Simulation summary

halite (sodium chloride), (110) slab, 11.9 Å thick by LAK (remark: doubtful: it includes the strain energy of another functional's geometry) → γ_surf 0.44 J/m^2; vs measured: NaCl (Fm-3m): surface energy 0.3 J/m² (in air, splitting)
Ba3ZrHf2O9 (P4/mmm), Ga substituting for Hf, 1 in 4 by RPBE (remark: doubtful: the moment doesn't fit the electron count, so bands are partly filled on this k-mesh) → net magnetic moment of the simulation cell (spin only) 0.687 μB, largest single-site spin moment (m_max) 0.063 μB
ZnScGaO4 (Imma) by MACE-MPA-0+D3(BJ) (machine-learned potential) → formation enthalpy -2.52 eV per atom
rhombohedral AgCrSeTe (R3m, no. 160) by LDA (remark: without LO-TO splitting) → highest-frequency Γ mode without LO–TO splitting 258 1/cm
monoclinic La2C2IBr (Cm, no. 8), two-dimensional (2D) nanosheet, 2-layer-thick film by PBE+D3(BJ) → energy of cleavage 0.24 J/m^2
trigonal HfZrSn2S4Se4 (P3m1, no. 156) by rev-vdW-DF2 → lattice parameter a 3.742 Å, lattice parameter c 24.27 Å
KBiS2 (R-3m), (11-20) surface, 10.2 Å film by PBEsol → γ_surf 0.50 J/m^2
cubic Sr2RuFeO6 (Fm-3m, no. 225), nitrogen atom occupying an oxygen lattice site (N_O), 16.7% N doping by PBE (remark: not the ground state; doubtful) → average DOS within approximately ±0.4 eV of the Fermi level 0.454 states/eV per atom, net magnetic moment of the simulation cell (spin only) 3.024 μB
In2Ga2SSe3 (P3m1), Pb substituting for In (next to 1 Ga and 3 S), 25% Pb by PBE+D3(BJ) → mean distance between the dopant and its 4 nearest neighbours 2.817 Å, relative change in volume per atom 0.176 %
TiMoN2 (P-3m1), (10-10) surface, 7.4 Å film by PBEsol → average DOS within approximately ±0.2 eV of the Fermi level 0.561 states/eV per atom
rock-salt LiCl (Fm-3m) by PBEsol → formation enthalpy -1.89 eV per atom; vs measured: formation enthalpy -408.8 kJ/mol (cubic, 298 K)
orthorhombic Sc2InN3(001) slab (Immm, no. 71), 14.4 Å thick by PBEsol → electron affinity (EA) 3.41 eV
tetragonal Nb3NiZn (I4mm, no. 107) by PET-OMat-S (machine-learned potential) (remark: without LO-TO splitting) → highest-frequency Γ mode without LO–TO splitting 237 1/cm
rock-salt TaC (Fm-3m), V substituting for Ta, 1 in 16 by LDA → average DOS within approximately ±0.4 eV of the Fermi level 0.338 states/eV per atom
Cs2MnS2 (Ibam), P substituting for S, 25% P by r2SCAN (remark: doubtful) → computed width of the largest electronic gap close to EF 0.997 eV
L12 Pd3Fe by LDA (VWN) → net magnetization 1.08 Bohr magnetons per atom; vs measured: saturation moment per atom 1.1 μB (Cu3Au type, polycrystal, atomically ordered, extrapolated to 0 K, magnetisation)
orthorhombic NbWMo2S8 (Pmm2, no. 25) by rev-vdW-DF2 → lattice parameter a 3.212 Å, unit-cell edge length b 12.18 Å, lattice parameter c 5.565 Å
rhombohedral germanium monosulfide (R3m, no. 160), two-dimensional (2D) nanosheet, 2-layer-thick film by PBE0@PBE (remark: doubtful) → electron affinity (EA) 4.34 eV; vs measured: GeS (Pnma): electron affinity 4.11 eV (photoemission ionisation energy minus band gap)
triclinic Na6B2Se5S (P1, no. 1) by r²SCAN+D3(BJ) → formation enthalpy -1.01 eV per atom
cubic CoTi(110) slab (Pm-3m, no. 221), 12.5 Å thick by MEAM (force field) → γ_surf 2.76 J/m^2
tetragonal AgCdSb3 (I4mm, no. 107), two-dimensional (2D) nanosheet, 1-layer slab by rVV10 → nearest-neighbor distance averaged over all atoms 2.922 Å, thickness d from the bottommost to the topmost atom 5.642 Å, lattice parameter a 4.011 Å
trigonal iridium ditelluride(10-10) slab (P-3m1, no. 164), 10.2 Å thick by optB88-vdW → computed bandgap 0.00 eV; vs measured: bulk IrTe2 (C2/m): band gap 0 eV (a metal, no gap)
orthorhombic cadmium antimonide(010) slab (Pbca, no. 61), 12.4 Å thick by MACE-MPA-0 (machine-learned potential) → γ_surf 0.31 J/m^2
orthorhombic Na3Ag2Cl5 (Immm, no. 71) by PBEsol → atomic volume 21.1 A^3/atom